Computed values

compound & symmetry & case & functional & calculated electronic band gap [eV] & measured \\
\hline
Mo1 N2 Nb1 & P-3m1, trigonal & +3% isotropic strain within the (11-20) plane & DFT (PBE) & 0.00 & - \\
chlorargyrite (silver chloride) & - & - & GW (G₀W₀@PBE) & 2.41 & band gap 3.2 eV (indirect) \\
YScInN3 & P3m1 & -2% uniaxial strain along [0001] & HSE06 hybrid DFT & 2.25 & - \\
HgZnS2 & P63mc & - & HSE06@PBE & 1.44 & - \\
Cd1 Ge2 N4 Sn1 & Cm, monoclinic & in the SnZnGe$_2$N$_4$ lattice & DFT (PBE) & 0.27 & - \\
As1 Ga3 In1 Sb3 & Amm2, orthorhombic & - & r2SCAN meta-GGA & 0.00 & - \\
Ca3AsSb & Pm-3m & -1.2% uniaxial strain along [110] & PBE0 & 1.62 & - \\
BaPbTi2O6 & P4/mmm & - & HSE03 & 2.90 & - \\
Ca1 F8 Ga2 H2 Sr1 & I4/mmm, tetragonal & +2% isotropic strain within the (100) plane & DFT (PBEsol) & 4.36 & - \\
O6 Si2 Sn1 & C2, monoclinic & pressurized to 6 GPa & PBE0 & 5.91 & - \\
N3 Sc2 Y1 & I4/mmm, tetragonal & - & PBE0 & 1.67 & - \\
N4 Ti1 Zr3 & P4/mmm, tetragonal & +1.5% (001) biaxial strain, out-of-plane dimension fixed & LDA (VWN) & 0.00 & - \\
Al5 Ga3 N8 & P3m1, trigonal & P3m1 ordering, 12% unlike pairs & HSE06@PBE & 4.01 & - \\
Mg3 Se4 Zn1 & P3m1, trigonal & - & HSE06@PBE & 3.06 & - \\
Pt3NiGe2Si2 & Pm & - & DFT (PBEsol) & 0.00 & - \\
La1 O6 Ti2 Y1 & P4/mmm, tetragonal & in the LaYAl$_2$O$_6$ lattice & DFT-LDA & 0.00 & - \\
Al3 As2 Ga1 Sb2 & Pm, monoclinic & - & GW (G₀W₀@PBEsol) & 0.96 & - \\
TiNb2TaSi4 & Pmm2 & +2% uniaxial strain along [100] & DFT (PBEsol) & 0.00 & - \\
Al1 Bi1 O6 Sr2 & Fm-3m, cubic & pressurized to 6 GPa & PBE+D3(BJ) & 0.76 & - \\
RuS2 & Pnnm & - & B3LYP & 2.18 & RuS2 (pyrite, Pa-3): band gap 1.25 eV (n-type) \\
ilmenite-type zinc metatitanate & - & - & HSEsol & 4.73 & band gap 3.1 eV \\
K2 Nb1 O6 Ta1 & R3m, rhombohedral & - & HSE06 hybrid DFT & 3.59 & KTa0.5Nb0.5O3 (alloy): band gap 3.6 eV \\
molybdenum disulfide (MoS$_2$) & - & nanosheet & MS2 & 0.00 & - \\
Si6 Ta1 V1 Zr1 & P2, monoclinic & +1.5% [010] uniaxial strain & SCAN & 0.00 & - \\
Zr2SSeTe2 & P3m1 & on the lattice of Mo2SSeTe2 & PBE+D3(BJ) & 0.00 & - \\
MgZn7S6Se2 & P3m1 & -1.5% biaxial strain in the (0001) plane & HSE06 hybrid DFT & 2.74 & - \\
fluorite-type SrCl2 & Fm-3m & - & DFT (PBE) & 5.24 & band gap 7.5 eV (Cl K and L2) \\
Se1 Sn2 Te1 & Cm, monoclinic & +1.5% [001] uniaxial strain & DFT (PBEsol) & 0.00 & - \\
Hf1 O6 Pb2 Ti1 & P4/mmm, tetragonal & - & HSE06 hybrid DFT & 3.60 & - \\
Ba2 O6 Sn1 Ti1 & Amm2, orthorhombic & +0.5% isotropic strain within the (001) plane & GW (G₀W₀@PBE) & 3.66 & - \\
MgZnO2 & P3m1 & - & DFT (PBE) & 1.73 & Mg0.5Zn0.5O (alloy): band gap 4.5 eV (film, metastable solid solution) \\
Al2 Ba1 O6 Zr1 & P4/mmm, tetragonal & - & DFT (PBEsol) & 1.64 & - \\